Simulation summary

Y2Pt3Cu [R-3m] / r2SCAN / ρ(300 K): 26 micro-ohm cm
V3Mo2 [I4/mmm, #139], on the lattice of Ti3Mo2 / PBEsol / ρ(300 K): 19 micro-ohm cm
ordered Zr0.5Ti0.5Si [Pmc2_1, #26] / r2SCAN / ρ(300 K): 23 micro-ohm cm
Ca2CuNiGe2 [P-4m2, #115] / PBEsol / ρ(300 K): 28 micro-ohm cm
HfTa2Nb3C6 [P4/mmm, #123] / PBEsol / ρ(300 K): 20 micro-ohm cm
Hf3Ge [Pm-3m, #221] / PBEsol / ρ(300 K): 36 micro-ohm cm; vs measured: Hf3Ge (P42/n): resistivity = 150 μΩ cm (polycrystal, 293 K, four-probe)
Ni2AuIn [P4/mmm, #123] / PBEsol / ρ(300 K): 11 micro-ohm cm
ZnCoB [P4/nmm, #129] / PBEsol / ρ(300 K): 14 micro-ohm cm
SrAu2Zn [R-3m], on the lattice of SrRh2Zn / PBEsol / ρ(300 K): 11 micro-ohm cm
Pt [R-3m, #166] / PBEsol / ρ(300 K): 15 micro-ohm cm; vs measured: Pt (Fm-3m): resistivity = 10.5 μΩ cm (polycrystal, 293 K, handbook value)
Hf2CuIn [P4/mmm, #123] / PBEsol / ρ(300 K): 42 micro-ohm cm
Zr2Si [P-62m, #189] / PBEsol / ρ(300 K): 49 micro-ohm cm; vs measured: Zr2Si (tetragonal, I4/mcm): resistivity = 49.4 μΩ cm
MgIrCuAl [F-43m, #216] / PBEsol / ρ(300 K): 6 micro-ohm cm
LaAg2Al2 [I4/mmm] / r2SCAN / ρ(300 K): 19 micro-ohm cm
BaSr3Pd [Pm-3m, #221] / r2SCAN / ρ(300 K): 32 micro-ohm cm
Ir3Ni [P-6m2, #187] / r2SCAN / ρ(300 K): 17 micro-ohm cm